Simulation summary

Within MACE-MPA-0 (machine-learned potential), ordered In0.4Ga0.6As (space group Imm2) is found to have a formation energy of -0.29 eV/atom.

Within r²SCAN, Co2La2Mg (space group Cmmm) (+1.2% uniaxial strain along [001]) is found to have a total magnetic moment per atom of 0.39 μ_B/atom.

Within HSE, AuAg4In (space group Cmmm) (remark: without LO-TO splitting) is found to have a top zone-centre optical mode of 146 1/cm.

Experiment gives MgO (Fm-3m) at ambient pressure a volume of 9.34 Å³/atom (296 K, diffraction). CsCl-type MgO (at 8 GPa) was studied in r²SCAN, where its V/N equals 8.6 A^3/atom.

CuBaGe2 (space group R-3m) was studied in BLYP, where its V/N equals 25.3 A^3/atom.

Within vdW-DF-C09, K3InH2F4 (space group C2/m) is found to have a CBM effective mass of 1.40 m0.

Measurements on FeScGe (hexagonal Fe2P-type, P-62m) find an ordered moment of 0.53 μB (single crystal, for Fe, 4 K, single-crystal neutron diffraction). FeScGe (space group I4/mmm) (spins alternating (100) planes) was studied in GGA-PBEsol, where its D(E) averaged from about 0.4 eV below to about 0.4 eV above E_F equals 0.622 states/eV per atom, its largest atomic spin magnetic moment equals 0.000 Bohr magnetons and its E − E_FM (reference started ferromagnetic) equals 2.70 meV per Fe atom.

Within HSE, PbBa2S3 (space group P-3m1) is found to have a CBM effective mass of 0.37 m0.

Within SOGGA11, BiTaTi2Zr4 (space group Amm2) (remark: doubtful: it includes the strain energy of another functional's geometry) is found to have a formation energy of -0.07 eV/atom.

AlNi7Ge2 (space group I4/mmm) (+1.5% biaxial strain in the (001) plane) was studied in r²SCAN, where its calculated energy band gap equals 0.00 eV.

C6H7NO3 (space group P21/m) (at 6 GPa) was studied in rVV10 (remark: without LO-TO splitting), where its top zone-centre optical mode equals 3232 1/cm.

W3MoS8 (space group Imm2) (at 8 GPa) was studied in r2SCAN+rVV10, where its hole eff. mass (directional harmonic avg.) equals 0.517 m0.